Simulation summary

zinc telluride (ZnTe) in R3m by DFT (PBEsol) => wavenumber of the lowest-lying optical phonon at the Brillouin zone centre (negative if imaginary) 28.61 cm-1, average κ_L at 300 K 16.16 W m⁻¹ K⁻¹, 300 K lattice thermal conductivity (LTC) transverse to the c axis 16.01 W m⁻¹ K⁻¹, lattice thermal conductivity (κ_xx + κ_yy + κ_zz)/3 at 300 K with one isotope per element 16.76 W m⁻¹ K⁻¹; vs experiment: ZnTe (F-43m): thermal conductivity = 18 W/(m K) (300 K)
La2CdCu in Amm2 by PET-OMat-S (machine-learned potential) (remark: without LO-TO splitting) => highest-frequency Γ mode without LO–TO splitting 140 cm-1
chalcopyrite CdSnAs2 in I-42d, +3% uniaxial strain along [110] by PET-OMAD-S+D3(BJ) (machine-learned potential) => strain energy per atom 4.800 meV/atom, σ (uniaxial, tension positive) 1.864 GPa
HfSnS4 in I-4 by r2SCAN+rVV10 => m_h* (harmonic average over directions) 1.206 m₀
W4Si7Ge in Imm2 by DFT (r2SCAN) => calculated density 10.21 g cm⁻³, mean nearest-neighbor separation 2.583 Å, a 4.563 Å, b lattice parameter 9.128 Å, lattice parameter c 7.848 Å, mean bond length at the Si site for 10-fold coordination 2.626 Å
Ba4SbTe2Cl in I4/mmm by PET-MAD-S 1.6 (machine-learned potential) => heat of formation -2.06 eV/atom
K2Na2Cu4Te3Se in Cm by PET-OMAD-S+D3(BJ) (machine-learned potential) => average volume per atom 22.6 Å^3/atom
In2Al2GaSb4As in Imm2 by r2SCAN+D3(BJ)-ATM+SOC => heat of formation -0.24 eV/atom
Hf2ZrC3 in I4/mmm by PET-OMAD-S (machine-learned potential) => average volume per atom 12.4 Å^3/atom
CeMg2Si2-type BaPd2As2 by vdW-DF2 => wavenumber of the lowest-lying optical phonon at the Brillouin zone centre (negative if imaginary) 55.37 cm-1
NbW4 in I4/m by HISS (remark: without LO-TO splitting) => highest-frequency Γ mode without LO–TO splitting 278 cm-1
KNa2P in R3m by hybrid DFT (HSE06) => calculated energy gap 0.62 eV
Sc2TiInN in P4/mmm by DFT (PBEsol) => average volume per atom 16.2 Å^3/atom
Ge3Si5 in R3m by DFT-LDA => heat of formation 0.02 eV/atom
TiMo3Se2Te6 in P3m1 by r2SCAN+rVV10 => a 3.528 Å, lattice parameter c 27.65 Å, calculated density 7.014 g cm⁻³, mean nearest-neighbor separation 2.668 Å, shortest Ti–neighbor distance in the first coordination shell 2.529 Å, longest Ti–X distance (X = first-shell neighbor) 2.782 Å
CaMgS2O8 in P-3m1 by DD-r2SCANH => calculated energy gap 10.34 eV
Sc3AuGa3Si2 in P-62m by LAK => calculated energy gap 0.00 eV
HfZrAu4Cu2Zn4 in C2/m by DFT (PBEsol) (remark: doubtful: the cell and its end members may not have kept one structure) => ΔE_mix vs. P-3m1 ZrAu2CuZn2 and P-3m1 HfAu2CuZn2 0.414 meV/atom
RuNi3Al4 in Im-3m by DFT (r2SCAN) => heat of formation -0.71 eV/atom
GaCl3 in P-1 by evGW@r2SCAN => calculated E_g^dir 8.309 eV
BaCu2InS4 in I-42m by HSE12+SOC => electronic DOS in a window of about ±0.2 eV centered on the Fermi energy 0.337 states/eV per atom
Ga2Al2PSb2As in C2 by hybrid DFT (HSE06) (remark: without LO-TO splitting) => highest-frequency Γ mode without LO–TO splitting 407 cm-1
Sr4BrCl7 in Pm by DD-RSH-CAM => calculated energy gap 8.41 eV
CuAl2-type iron digermanide, +2.4% biaxial strain in the (110) plane by DFT (r2SCAN) => electronic DOS in a window of about ±0.2 eV centered on the Fermi energy 0.374 states/eV per atom, spin polarization ratio near the Fermi energy -0.47 %, highest spin magnetic moment among all atomic sites 2.189 μB, strain energy per atom 11.52 meV/atom, mean biaxial stress (tension positive) 5.266 GPa; vs experiment: unstrained FeGe2 (I4/mcm): ordered moment = 1 μB (for Fe, 4.2 K, approximate)
Mg2Al2Te4Se in P-3m1, +1% uniaxial strain along [1-100] by rVV10 (remark: without LO-TO splitting) => highest-frequency Γ mode without LO–TO splitting 387 cm-1
MgCdVO4 in Cm by OFR2 (remark: doubtful) => m_h* (harmonic average over directions) 4.369 m₀
lutetium nickel borocarbide (LuNi2B2C) in I4/mmm, +1.5% uniaxial strain along [001], other dimensions held by DFT (r2SCAN) => ρ_0λ along c 9.299 10⁻¹⁶ Ω m², strain energy per atom 2.446 meV/atom, σ (uniaxial, tension positive) 5.191 GPa
ZrTi2Se6 in P-3m1, -3.6% uniaxial strain along [1-100] by DFT-LDA => wavenumber of the lowest-lying optical phonon at the Brillouin zone centre (negative if imaginary) 27.81 cm-1
Ti2ZnGe3 in Amm2 by PET-OMAD-S (machine-learned potential) => bulk modulus B_0 115 GPa
manganese tetrathiomolybdate (MnMoS4) in P2/m by r2SCAN+rVV10 => total magnetic moment per atom 0.77 Bohr magnetons per atom
Rh3Al5 in P-6m2 by PET-OMat-S (machine-learned potential) => heat of formation -0.58 eV/atom
LaCuSi in I-4m2 by DFT (r2SCAN) => phonon-limited in-plane resistivity ρ_ab at 300 K 87.29 μΩ·cm, 300 K lattice-scattering resistivity along c 101.5 μΩ·cm, EPC constant λ 0.492, conduction-electron mean free path at 300 K 2.732 nm